ZnTe by PBE+D3(BJ) => electron effective mass 0.08 m_e [observed: electron mass = 0.13 m_e]
trigonal Zn2MgS2Se in P3m1 by LAK => electron effective mass 0.22 m_e
tetragonal InScY2N4 in I4/mmm by WC => electron effective mass 0.11 m_e
monoclinic SnSiGe2O8 in P2/m, shear strain of +1.12% between the [001] and [010] directions by r²SCAN+D3(BJ) (remark: doubtful: the differences between the cells may be largely numerical noise or rounding) => electron effective mass 0.26 m_e
trigonal ordered WSe1.5Te0.5 in P3m1, pressure: 8 GPa by rev-vdW-DF2 => electron effective mass 0.38 m_e
trigonal ordered Ge0.25Si0.75 in P3m1 by AM05 => electron effective mass 0.28 m_e
rhombohedral ordered Mg0.2Zn0.8O in R3m by DFT-PBEsol => electron effective mass 0.18 m_e
SiC in P63mc, +1.6% biaxial strain in the (0001) plane, other dimensions held by GFN1-xTB (tight binding) => electron effective mass 0.59 m_e [observed: unstrained SiC (α, P63mc): electron mass = 0.6 m_e (averaged effective mass)]